We ran PBE on an As substitutional on O (site 1 of 2) in scandium aluminate perovskite (doped with 8.33% arsenic) and found that its mean dopant-site bond length (CN = 4) is 2.689 Å and its change in average atomic volume is 25.07 %.

When a neutral Mo-on-Ti antisite in Ti2MoAl (Fm-3m) (32-atom cell) is calculated with LDA, the mean density of states in a window of roughly ±0.4 eV centred on EF is 0.672 states/eV per atom.

When TiTaSi4 (C2/m) is calculated with r2SCAN, the unit-cell edge length a is 15.53 Å, the b-axis length is 3.532 Å, the cell length c is 7.162 Å, the D_calc is 6.497 g cm⁻³, the ⟨dNN⟩ is 2.492 Å and the β (conventional cell) is 117.4 degrees.

We ran r²SCAN+rVV10 on a 2D form of alpha-lead(II) oxide (P4/nmm) (3-layer) and found that its calculated bandgap energy is 1.96 eV. As measured, bulk PbO (tetragonal alpha-PbO, P4/nmm) has a band gap of 1.9 eV (optical measurement).

When neutral Li in an interstitial position in barium disulfide (C2/c) (24-atom host supercell) is calculated with PBE, the maximum change in position of a host atom is 0.350 Å.

When a N substitutional on C in Re2C (P63/mmc) (sublattice concentration 1/8) is calculated with r2SCAN, the unit-cell edge length a is 2.849 Å, the cell length c is 9.816 Å, the mean dopant-site bond length (CN = 6) is 2.165 Å and the change in average atomic volume is -0.112 %.

We ran PBE on the (11-20) surface of Ag2CeAs2 (P-3m1) (4.4 Å film) and found that its surface formation energy is 0.72 J/m2.

We ran PBE on a neutral Al antisite on the Sb site in InAlPSb (R3m) (28-site supercell, all Δμ = 0 relative to the elemental phases) and found that its formation energy E_f is 0.08 eV.

We ran PET-OMAD-S (machine-learned potential) on the (100) VMoC surface (I-4m2) (slab thickness = 8.3 Å) and found that its surface formation energy is 2.34 J/m2.

When a 2D form of AgBP2S6 (C2) (3-layer) is calculated with PBEsol, the ionization potential (IP) is 5.72 eV.

When the (010) titanium dioxide surface (Pnma) (slab thickness = 5.5 Å) is calculated with PET-MAD-S 1.6 (machine-learned potential), the surface formation energy is 0.46 J/m2. When TiO2 (rutile, P42/mnm) is measured, the mean surface energy is 2.2 J/m² (anhydrous surface).

When the (010) GeSiO4 surface (Cc) (slab thickness = 8.9 Å) is calculated with HSE06@PBE, the calculated direct gap Eg,dir is 3.229 eV.

We ran PBE on Co4HfZrSi4 (P4/mmm) and found that its ΔEf is -0.79 eV atom⁻¹.

When Na2CoAlO4 (C2/m) is calculated with r2SCAN (remark: doubtful: it includes the strain energy of another functional's geometry), the ΔEf is -2.16 eV atom⁻¹.

When a sheet of In4TeS3 is calculated with r²SCAN+D3(BJ) (remark: doubtful), the electron affinity χ is 4.20 eV.

When a neutral Sb monovacancy in half-Heusler ScNiSb (48-site supercell, all Δμ = 0 relative to the elemental phases) is calculated with PBEsol (remark: doubtful), the formation energy E_f is 5.23 eV.

When the (110) surface of Fe4Co (I4/m) (8.9 Å film) is calculated with PBEsol, the ⟨dNN⟩ is 2.397 Å, the slab thickness between the outermost nuclei is 7.834 Å and the smallest interatomic separation is 2.350 Å.

When HfTa2Ge4Si2 (P2) is calculated with LDA (VWN), the mean density of states in a window of roughly ±0.4 eV centred on EF is 0.260 states/eV per atom.

When InGaAl2Sb4 (I-42m) is calculated with PBE, the CBM effective mass is 0.03 m₀.

When a Sb substitutional on Se (site 2 of 4) in WMoSe4 (P-3m1) (sublattice concentration 1/24) is calculated with LDA (remark: doubtful: it includes the strain energy of another functional's geometry), the substitution energy is 2.27 eV.

When a neutral O monovacancy (site 2 of 2) in tin dioxide (Cmmm) (24-atom supercell at -2.4% equibiaxial strain parallel to (110), O-rich growth conditions) is calculated with PBE, the formation energy E_f is 3.93 eV.

We ran PBE+D3(BJ) on a sheet of InGaSe2 (R3m) (1 layer) (remark: doubtful) and found that its electron affinity χ is 4.28 eV.

When the (10-10) surface of VCrSe2 (P-3m1) (12.6 Å film) is calculated with PBEsol (remark: not the ground state; doubtful), the surface formation energy is 0.40 J/m2.

We ran GLLB-SC on the (11-20) 2H-gallium antimonide surface (slab thickness = 8.6 Å) and found that its calculated bandgap energy is 1.57 eV. When GaSb (P63mc) is measured, the band gap is 0.84 eV (nanostructure, monochromated valence EELS onset).